formula & space group & case & method & remark & result & measured \\
\hline
tetragonal PbTiO3 & P4mm & - & DFT (PBE) & - & lattice parameter along the a axis 3.840 Å; unit-cell parameter c 4.774 Å; ρ 7.148 g/cc; mean nearest-neighbour (NN) spacing 1.990 Å; minimum first-shell coordination distance d$_{min}$ of O 1.742 Å; longest center-to-vertex distance in the O coordination polyhedron 1.992 Å & a = 3.904, c = 4.152 Å (tetragonal perovskite, 300 K), density = 7.94 g/cm³ \\
rhombohedral FeBiO$_{3}$ & - & -1% uniaxial strain along [11-20] & DFT (PBE) & not the ground state & lattice parameter along the a axis 5.579 Å; unit-cell parameter c 13.90 Å; ρ 8.385 g/cc; mean nearest-neighbour (NN) spacing 2.055 Å; minimum first-shell coordination distance d$_{min}$ of Bi 2.350 Å; longest center-to-vertex distance in the Bi coordination polyhedron 2.490 Å & unstrained FeBiO3 (rhombohedral R3c): density = 8.33 g/cm³ (powder, X-ray density, XRD Rietveld); unstrained FeBiO3 (rhombohedral perovskite, R3c): a = 5.581, c = 13.876 Å (powder, calcined at 800 C, multiphase sample, XRD Rietveld) \\